Computed values

Within r2SCAN+rVV10, Zn2KCsSb2 (P-3m1) is found to have a conduction-band effective mass of 0.46 m_0.
Within HSE06, C14H17ClN2 (P-1) is found to have a computed lowest direct bandgap of 5.13 eV and a computed energy gap including spin-orbit interaction of 4.98 eV.
Within r2SCAN, ScRuIn2 (Cmcm) is found to have a Sc 3d electron count per atom (filled states) of 1.7, a normalized first moment of the occupied Sc 3d projected density of states about E_F of -2.00 eV, a Ru 4d electron count per atom (filled states) of 7.5, a normalized first moment of the occupied Ru 4d projected density of states about E_F of -1.90 eV, an In 5s electron count per atom (filled states) of 1.1 and a normalized first moment of the occupied In 5s projected density of states about E_F of -5.94 eV.
Zn6AgNi (P4/mmm) was studied in r2SCAN, where its ε_2^inter(3 eV) equals 12 and its ε_2^inter(5 eV) equals 4.3.
ZnRh12V6 (R-3) was studied in r2SCAN, where its computed band gap equals 0.00 eV.
CuAgTl2S2 (Ibam) was studied in r2SCAN+rVV10, where its conduction-band effective mass equals 0.22 m_0.
Within r2SCAN, AlZnMn2 (P4/mmm) is found to have a bulk resistivity times mean free path along the axis where the product is largest of 31.0 ×10⁻¹⁶ Ω m².
Within r2SCAN shifted to the HSE06 gap, MoCuO4-III is found to have a n(589 nm) at 34° from c of 2.28, a 589 nm refractive index along an indicatrix axis inclined at 24° to b of 2.58 and a n (λ = 589 nm, E at 39° to a) of 2.71.
PaLiCsS3 (Cmcm) was studied in r2SCAN+rVV10, where its Cs 5p electron count per atom (filled states) equals 6.0, its Cs 5p-band center vs. VBM (occupied states) equals -9.31 eV, its Pa 6d electron count per atom (filled states) equals 2.4, its Pa 5f electron count per atom (filled states) equals 1.8, its Pa 5f-band center vs. VBM (occupied states) equals -1.27 eV and its S 3p electron count per atom (filled states) equals 4.8.
AuMn2MgN (P4/mmm) was studied in r2SCAN, where its magnitude of the Mn spin magnetic moment with spin-orbit coupling equals 3.39 μ_B.
C2H4AlCl4Cu (Pna21) was studied in r2SCAN+rVV10, where its formation energy from the elements equals -0.77 eV/atom.
Within r2SCAN, Ga4CuPd (I4/mcm) is found to have an electronic DOS at the Fermi energy of 0.36 per eV per atom.
Within r2SCAN+rVV10, MoTaSe2S2 (P-6m2) is found to have a net magnetic moment μ of 0.09 μB per atom.
Within r2SCAN+rVV10, Tl3MnHf2Se6 (C2/m) is found to have a Se 4p electron count per atom (filled states) of 4.6 and a normalized first moment of the occupied Se 4p projected density of states about E_F of -3.89 eV.
Within r2SCAN, MoNbC (Fdd2) is found to have a bulk resistivity times mean free path along the axis where the product is largest of 17.4 ×10⁻¹⁶ Ω m².
HfPd6Cu (P4/mmm) was studied in r2SCAN, where its K_0 equals 183 GPa.
RhPSe (Pmn21) was studied in r2SCAN, where its conduction-band effective mass equals 0.44 m_0.
Within r2SCAN, Re3YbO12 (P63/m) is found to have a ΔE_hull of 0.0 meV/atom, a cohesive energy of the solid of 5.73 eV/atom, a ρ of 5.87 g/cc and an energy of formation including the spin-orbit interaction of -2.053 eV/atom.
In2Ir2CoFeHf2 (P-4m2) was studied in r2SCAN, where its mean Bader atomic volume of hafnium equals 12.9 Å³, its mean Bader atomic volume of iron equals 14.0 Å³, its mean Bader atomic volume of cobalt equals 14.1 Å³, its mean Bader atomic volume of iridium equals 22.9 Å³ and its mean Bader atomic volume of indium equals 15.8 Å³.
Within HSE06, CdBiO2I (P21/m) is found to have a computed lowest direct bandgap of 3.43 eV, a computed energy gap including spin-orbit interaction of 2.83 eV and a computed smallest direct gap including spin–orbit coupling (SOC) of 3.02 eV. As measured, CdBiO2I (alloy, I4/mmm) has a band gap of 2.52 eV (nanostructure, optical absorption edge).
Within r2SCAN+rVV10, BiCa4SbS (I4mm) is found to have a conduction-band density-of-states effective mass of 0.42 m_0, an effective DOS N_c (T = 300 K) of 6.7e+18 per cm³, an energy difference between the first and second conduction bands of 0.06 eV, a hole effective mass m_p* of 0.40 m_0, a hole DOS mass m_dh of 0.49 m_0 and a valence band effective density of states N_v at 300 K of 8.6e+18 per cm³.
LuCsF4 (Cmcm) was studied in r2SCAN, where its Cs 5p electron count per atom (filled states) equals 5.9, its Cs 5p-band center vs. VBM (occupied states) equals -4.86 eV, its Lu 5d electron count per atom (filled states) equals 1.0, its Lu 5d-band center vs. VBM (occupied states) equals -2.74 eV, its Lu 4f electron count per atom (filled states) equals 14 and its Lu 4f-band center vs. VBM (occupied states) equals -0.53 eV.
Within r2SCAN, Au3PtBa (P63/mmc) is found to have a modulus of rigidity (G) of 19.4 GPa, a Young's modulus of 54.4 GPa, a Poisson's ratio ν of 0.40, a ρ of 13.2 g/cc, a bulk modulus −V(∂P/∂V) of 92.5 GPa and an A_U of 2.5.
Sn2Zn2CaBa (P-3m1) was studied in r2SCAN, where its modulus of rigidity (G) equals 32.0 GPa, its Young's modulus equals 76.3 GPa, its Poisson's ratio ν equals 0.19, its ρ equals 5.41 g/cc, its bulk modulus −V(∂P/∂V) equals 37.4 GPa and its A_U equals 1.1.